Computed values

crystal; space group; system; theory; volume [Å3/atom]; measured
β-quartz silicon(IV) oxide; -; -3.6% [1-100] uniaxial strain; non-SCC DFTB (tight binding); 13; unstrained SiO2 (P6222): volume 13.23 Å³/atom (diffraction)
indium gallium aluminum arsenide (InGaAlAs₃); P3m1; -0.75% [11-20] uniaxial strain; DFT-PBE; 25; -
In2PAs; P3m1; -; GFN1-xTB (tight binding); 27; -
AsSb₃Se₂Te₄; R3m; -; DFT (LDA); 28; -
TiSiO4; F-43m; at 1.5 GPa; CHGNet 0.3.0 (machine-learned potential); 21; -
Pd₂TeSe₃; P2₁; -; DFT-PBEsol; 20; -
yttrium scandium aluminum nitride (YSc₃AlN₅); Cm; -; DFT-PBEsol; 11; -
gallium aluminum antimonide (GaAlSb₂); P-4m2; biaxially strained by -1% in the (001) plane; PET-OMAD-S (machine-learned potential); 29; -
Tl2AlGaSSe3; P3m1; -; PBE+D3(BJ); 26; -
HfTiCN; R3m; +3% [0001] uniaxial strain; PET-OMAD-S (machine-learned potential); 11; -
ZrO2; Pbca; -; DFT-PBE; 14; ZrO2 (P21/c): volume 11.74 Å³/atom (diffraction)
SnGeN₂; I-42d; 9 GPa; optB88-vdW; 14; -